Calculated properties

crystal & symmetry & observed & method & remark & enthalpy of formation [eV/atom] \\
\hline
Sr₂Si₅N₈ & #31 & - & DFT-PBEsol & - & -1.3 \\
hexagonal perovskite Ba₃MgSb₂O₉ & - & - & r2SCAN+rVV10 & - & -2.6 \\
B2 CoAl & Pm-3m & formation enthalpy = -26.4 kcal/mol (298 K) & PET-OMat (a learned potential that was trained on PBE), at its own relaxed structure and not DFT's & - & -0.6 \\
CuSO4 & Pnma & formation enthalpy = -184.36 kcal/mol (chalcocyanite) & PBE0 & - & -1.2 \\
platinum diselenide & #164 & - & BLYP & it relaxed far from the starting structure & -0.4 \\
beta-silver molybdate & - & formation enthalpy = -1.241 eV/atom & DFT (LDA) & - & -1.3 \\
defect chalcopyrite ZnGa2S4 & I-4 & - & rVV10 & - & -0.8 \\
chalcopyrite copper gallium sulfide & - & - & PBE0 & - & -0.7 \\
Nb2AlC MAX phase & P63/mmc & - & r2SCAN-L & - & -0.6 \\
K₄Ge(P₂S₆)₂ & #15 & - & revPBE+D3 & - & -0.7 \\
siderite (iron carbonate) & #167 & formation enthalpy = -762 kJ/mol (298.15 K, Holland-Powell assessment of calorimetry and phase equilibria) & DFT (LDA) & - & -1.4 \\
beta-pyrochlore RbOs₂O₆ & - & - & r2SCAN+rVV10 & - & -1.4 \\
CuSe₃Br & #53 & - & DFT-PBE & - & -0.1 \\
Heusler Ni₂TiIn & - & formation enthalpy = -114 kJ/mol (298 K, direct reaction calorimetry) & DFT-HSE06 & - & -0.4 \\
livingstonite HgSb₄S₈ & - & - & r2SCANh & - & -0.3 \\
MoBr3 & Pmmn & MoBr3 (phase not stated): formation enthalpy = -284 kJ/mol (298 K) & r2SCANh & - & -0.9 \\